Simulation summary

WC-type RuB, uniaxial strain ∥ [11-20]: -1.6% by AM05 → calculated band gap 0.00 eV
Mn6Fe3Co2Ni (Cm), +0.5% biaxial strain in the (001) plane by r2SCAN+rVV10 → density of states within about 0.4 eV of the Fermi level 1.278 states/eV per atom
chalcopyrite SnZnP2 (#122), (001) plane strained biaxially by +1% by HSE06 → lattice constant a 5.722 Å, lattice constant c 11.23 Å, density 4.444 g/cm³, mean distance to the nearest neighbour 2.436 Å, shortest distance from Sn to its first shell of neighbours 2.518 Å, longest distance from Sn to its first shell of neighbours 2.518 Å; vs experiment: unstrained SnZnP2 (I-42d): a = 5.65, c = 11.3 Å; unstrained SnZnP2 (chalcopyrite, I-42d): density 4.52 g/cm³ (298 K, X-ray)
AlAgMg2 (#194) by AM05 → volume 19.1 Å³/atom